Computed values

vacancy-ordered double perovskite SnRb₂Cl₆ (Fm3̄m)
functional: PBE
theoretical direct gap E_g,dir: 2.526 eV
lab value: optical gap = 4.42 eV (powder, diffuse reflectance)

Ni₈Ta₉Ti₁₃ (R3m)
functional: PBE
lattice parameter along the a axis: 8.746 Å
c: 21.75 Å

Ag₇InO₄ (R3̄m)
functional: PBEsol
volume per atom: 17.5 A^3/atom

Ru₂TiLaO₆ (R3)
functional: MACE-MPA-0 (machine-learned potential)
wavenumber of the lowest-lying optical phonon at the Brillouin zone centre (negative if imaginary): 94.52 1/cm

Sn4S5Se3 (Cm), Cm order with 46% unlike pairs
functional: PBE+D3(BJ)
volume per atom: 23.7 A^3/atom

Sc3In2N5 (I4/mmm)
functional: RPBE
m_e*: 0.29 m_0

LuYO₃ (P3m1), -1% biaxial strain in the (0001) plane
functional: PBEsol
theoretical band gap: 4.02 eV

ordered Mg₀.₅Zn₀.₅O (Cm), +3% uniaxial strain along [010]
functional: PBE
m_e*: 0.26 m_0

SnPbO₂S (I4mm)
functional: PBEsol
crystal density: 7.775 g cm⁻³
average nearest-neighbour interatomic distance: 2.350 Å
lattice parameter along the a axis: 3.679 Å
c: 12.31 Å
mean S-site bond distance (CN = 12): 3.186 Å

ordered Mg₀.₂₅Zn₀.₇₅O (P3m1), -1.2% biaxial strain in the (11-20) plane
functional: MACE-MPA-0 (machine-learned potential)
elastic strain energy: 1.921 meV per atom
direction-averaged in-plane stress σ_ip (positive for tension): -2.049 GPa

BiAsSe₂Te, freestanding sheet
functional: revTPSS
IP: 5.57 eV

anatase TiO₂, -0.5% uniaxial strain along [110]
functional: GW (G0W0 from PBEsol)
theoretical band gap: 3.64 eV
lab value: unstrained TiO2 (I41/amd): optical gap = 3.2 eV (the edge, not the first allowed direct transition, at room temperature, by optical absorption)

Al₄Ga₃As₇ (R3m), R3m order with 29% unlike pairs
functional: r2SCAN+rVV10
m_e*: 0.08 m_0

KCl, at 2 GPa
functional: PBE
volume per atom: 29.4 A^3/atom
lab value: KCl (Fm-3m) at ambient pressure: volume = 30.94 Å³/atom (diffraction)

NbMo2VS8 (P-6m2)
functional: r²SCAN
theoretical band gap: 0.00 eV

Al2SeS, sheet
functional: LDA
remark: without LO-TO splitting
maximum zone-center phonon frequency (no LO-TO splitting): 485 1/cm

ordered Sn₀.₅Si₀.₅O₂ (F4̄3m), at 5 GPa
functional: r²SCAN
theoretical direct gap E_g,dir: 4.130 eV

ordered Zr₀.₇₅Ti₀.₂₅N (R3̄m), +3.6% shear strain between [1-100] and [0001]
functional: PBE
average nearest-neighbour interatomic distance: 2.227 Å
d_min(Zr–first shell): 2.255 Å
longest Zr bond length in the first coordination shell: 2.322 Å

ilmenite NaSbO₃ (R3̄)
functional: PBEsol
volume per atom: 13.2 A^3/atom
lab value: volume = 12.92 Å³/atom (diffraction)

AlScCdO₄ (R3m)
functional: PBEsol
volume per atom: 12.3 A^3/atom

ordered LiCl₀.₈Br₀.₂ (Immm), +2.4% biaxial strain in the (010) plane
functional: PBEsol
lattice parameter along the a axis: 3.715 Å
length of lattice vector b: 5.067 Å
c: 18.60 Å
crystal density: 2.433 g cm⁻³
average nearest-neighbour interatomic distance: 2.534 Å
d_min(Br–first shell): 2.533 Å

Bi₄Cd₄CaSr (P2/m), +3% biaxial strain in the (001) plane, other dimensions held
functional: PBEsol
elastic strain energy: 12.77 meV per atom
direction-averaged in-plane stress σ_ip (positive for tension): 2.253 GPa

VNaKF₆ (F4̄3m), +2% biaxial strain in the (001) plane
functional: MACE-MPA-0 (machine-learned potential)
elastic strain energy: 2.251 meV per atom
direction-averaged in-plane stress σ_ip (positive for tension): 1.001 GPa

ZrCs₂F₄Cl₂ (P4/mmm)
functional: vdW-DF-C09
DOS at the Fermi level: 0.389 states/eV per atom